First-principles data

1. Cr2S3 (P-1): DFT (r2SCAN) electron mass (at 17° from [110]) 1.2 m_e, electron mass (at 16° from the normal to the ab plane) 1.9 m_e, electron mass (at 11° from [1−10]) 5.1 m_e
2. CsRb5Br6 (C2/m): r2SCAN+rVV10 electron mass (at 3° from the normal to the ab plane) 0.38 m_e, electron mass (across that direction) 0.39 m_e
3. Co(NO3)2·2H2O (P21/c): r2SCAN+U+rVV10 electron mass (at 12° from a) 4.6 m_e, electron mass (along b) 11 m_e, electron mass (at 12° from the normal to the ab plane) 16 m_e
4. K4ZrTe4 (P42/nmc): r2SCAN+rVV10 electron mass (in the ab plane) 3.5 m_e, electron mass (along c) 4.9 m_e
5. C12H12N2Te2 (P-1): r2SCAN+rVV10 electron mass (at 2° from a) 0.63 m_e, electron mass (at 15° from the normal to the ab plane) 6.3 m_e, electron mass (at 12° from the normal to the ac plane) 7.3 m_e
6. NH6PO4 (I-42d): DFT (r2SCAN) electron mass (in the ab plane) 0.51 m_e, electron mass (along c) 0.54 m_e
7. AgAlF5 (Immm): DFT (r2SCAN) electron mass (along c) 4.9 m_e, electron mass (along b) 8.1 m_e, electron mass (along a) 23 m_e
8. Pm2Be2GeO7 (P-421m): DFT (r2SCAN) electron mass (in the ab plane) 0.49 m_e, electron mass (along c) 0.67 m_e
9. Ba2ScGaTe5 (Cmc21): r2SCAN+rVV10 electron mass (along a) 0.16 m_e, electron mass (along c) 0.33 m_e, electron mass (along b) 2.3 m_e
10. BiTeCl (P63mc): r2SCAN+rVV10 electron mass (in the ab plane) 0.17 m_e, electron mass (along c) 0.89 m_e; vs experiment: BiTeCl (P63mc): electron mass 0.191 m_e (doped, in the basal plane, Shubnikov-de Haas oscillations), electron mass 0.2 m_e (doped, in the basal plane, Shubnikov-de Haas oscillations)
11. GeO2 (C2): DFT (r2SCAN) electron mass (at 6° from [101]) 0.44 m_e, electron mass (along b) 0.46 m_e, electron mass (at 10° from [10−1]) 0.56 m_e
12. YHBr3 (P2/c): r2SCAN+rVV10 electron mass (along c) 1.2 m_e, electron mass (along b) 5.1 m_e, electron mass (normal to the bc plane) 13 m_e